compound; space group; system; theory; remark; calculated band gap [eV]; expt.
Y2SSe2; Immm; +3% biaxial strain in the (100) plane; MS2; -; 1.49; -
Sc2RuNi; P4/mmm; at 10 GPa; AM05; -; 0.00; -
Ag2ZnSnS3Se; Cm; -; LAK; -; 0.81; -
Ti4ZnCoN2; Amm2; -1.2% biaxial strain in the (010) plane; HSE06; -; 0.00; -
YZnGa; P6_3mc; at 8 GPa; HSE12; -; 0.00; -
Rb2KCl3; P-3m1; on the lattice of Rb2KBr3; HSE06; -; 5.81; -
EuMg2Au; Cmcm; -; HSEsol; -; 0.00; -
GaAl2N3; Imm2; -0.75% uniaxial strain along [001]; LDA; -; 3.31; GaAl2N3 (alloy, P63mc): band gap 4.87 eV (film, optical transmittance and reflectance)
VNb2Mn3; P4/mmm; -; HSE06; -; 0.00; -
TiFe2Co2Au; Imm2; +2% biaxial strain in the (001) plane; PBEsol+SOC; doubtful; 0.00; -
In3BN2As2; Cm; on the lattice of Ga3BN2As2; PBEsol; -; 0.00; -
SrCaMg4Si2Sn2; Amm2; -; r2SCAN+D3(BJ); -; 0.00; -
Lu3InS6; R3; -; PBEsol; -; 1.74; -
ZnAl2SnN4; Pm; -; HSE06; -; 2.17; -
TiRh4Pt; F-43m; -; r2SCAN; -; 0.00; -
TlGeSbCl6; P312; -; DD-r2SCANH; -; 4.19; -
ordered BaS0.2Se0.8; Immm; +2.4% uniaxial strain along [010]; DD-RSH-CAM; -; 3.47; -
Pt4SiGe3; Pmm2; on the lattice of Sn4SiGe3; HSE06; -; 0.00; -
Nb2CuCS2; P3m1; -0.5% biaxial strain in the (11-20) plane; PBEsol; -; 0.00; -
CaYB4; P6/mmm; -; HSEsol+SOC; -; 0.00; -
ordered Ga0.4Al0.6P; R3m; -; HSE06; -; 2.19; -
Mg2GaBiO6; R3; -; LDA; -; 1.33; -
HfCuSn; P6_3mc; +2% uniaxial strain along [1-100], other dimensions held; PBEsol; -; 0.00; -
Ba2AuSb; Fm-3m; +4.5% biaxial strain in the (001) plane, other dimensions held; M08-HX; -; 2.66; -
GaB2P2Sb; P3m1; -; HISS; -; 1.11; -
YPt2Al; R-3m; -; HSE06; -; 0.00; -
1T-NbTe2; P-3m1; +2.25% uniaxial strain along [11-20]; optB86b-vdW; -; 0.00; unstrained NbTe2 (C2/m): band gap 0 eV (a metal, no gap)
ordered GaP0.8Sb0.2; Imm2; -; HSE06; -; 1.40; -
W3VC2Si2; P3m1; -; PBEsol; -; 0.00; -
RbSiH2; C2; -; N12-SX; -; 3.02; -
Nb2Ni; I4/mcm; +0.8% biaxial strain in the (100) plane; WC; -; 0.00; -
ZrTiRh; P4/nmm; -; PBEsol; -; 0.00; -